First-principles data

Formula & Space group & System & expt. & Method & Result \\
\hline
CsPt$_4$HgAs & Cmmm & - & - & r²SCAN & density 12.23 g/cm³; energy above competing phases 75 meV/atom; cohesive energy 4.08 eV/atom; states at Fermi level 0.74 per eV per atom \\
SrLaNb$_2$O$_3$N$_3$ & Pm & - & - & r²SCAN with the gap of HSE06, with independent particles & highest principal refractive index at 633 nm 2.98 \\
Hf2Ta & P-3m1 & - & - & r²SCAN & bulk modulus 128 GPa \\
TaCu$_3$Po$_4$ & Fmm2 & - & - & Boltzmann equation in r²SCAN & share of the lattice thermal conductivity that is tunnelling between modes at 300 K by the Boltzmann equation in r2SCAN 4.96 %; ratio of the best direction's lattice thermal conductivity to the worst's at 300 K by the Boltzmann equation in r2SCAN 1.95; lattice thermal conductivity in its worst direction at 300 K by the Boltzmann equation in r2SCAN 0.80 W/(m K); mean width of the phonons, as a share of their frequency, at 300 K by the Boltzmann equation in r2SCAN 4.15 %; mean lattice thermal conductivity at 300 K by the Boltzmann equation in r2SCAN 1.24 W/(m K) \\
Pb$_3$Sn$_2$ & Cmcm & - & - & PBEsol with the coupling to phonons & Sommerfeld coefficient γ 14.32 mJ/(mol K²) \\
TiGe$_2$O$_6$ & P-31m & temperature: 300 & - & Boltzmann equation in PET-MAD, on a structure that the potential relaxed and DFT didn't & share of the lattice thermal conductivity that is tunnelling between modes at 300 K by the Boltzmann equation in a learned potential 5.08 %; share of the heat-carrying phonons' scattering that is by four-phonon collisions at 300 K by the Boltzmann equation in a learned potential 3.3 %; free path beyond which half of the heat is carried at 300 K by the Boltzmann equation in a learned potential 21.9 nm; lattice thermal conductivity along a at 300 K by the Boltzmann equation in a learned potential 11.89 W/(m K); lattice thermal conductivity along b at 300 K by the Boltzmann equation in a learned potential 11.89 W/(m K); lattice thermal conductivity along c at 300 K by the Boltzmann equation in a learned potential 11.38 W/(m K) \\
2H-SiC & P63mc & - & band gap = 3.33 eV (2H, indirect, exciton gap) & DD-RSH-CAM & theoretical band gap 3.43 eV \\
InSn$_2$SbO$_8$ & C2/m & - & - & r²SCAN & formation energy -1.79 eV per atom \\
Sr3W2O9 & C2/c & - & - & r²SCANh, of the electrons alone, at long wavelengths & birefringence 0.111; refractive index 2.027 \\
Ti$_6$Ge$_2$N$_9$ & R-3m & - & - & r²SCAN & least plasma energy over polarisations 0.19 eV; ratio of the second-greatest to the greatest of the three principal plasma energies 1; share of sunlight that a flat surface absorbs 41 %; transmittance of daylight through a film 10 nm thick 79 %; plasmonic quality −ε1/ε2 at 800 nm 3.99; reflectance at 800 nm 86 % \\
Rb2SnTe3 & P-1 & - & - & HSE & formation energy -0.80 eV per atom \\
CdSiO$_3$ & C2/c & - & CdSiO3 (P21/c): band gap = 5.1 eV (powder, 10 K, synchrotron UV-VUV luminescence excitation edge) & HSE & theoretical least direct gap 4.64 eV \\
VS & Pmmn & - & VS (P63/mmc): volume = 14.21 Å³/atom (diffraction) & r²SCAN & volume 15.9 Å³ per atom \\
Hf$_3$CS$_2$ & P6$_3$/mmc & - & - & r²SCAN & density 10.85 g/cm³; energy above competing phases 2 meV/atom; cohesive energy 6.99 eV/atom; states at Fermi level 0.173 per eV per atom \\
PbLa4Si3O13 & P63 & - & - & r²SCAN & formation energy -3.34 eV per atom \\
NdInO$_3$ & P6$_3$cm & - & - & r²SCAN+rVV10 & formation energy -2.80 eV per atom \\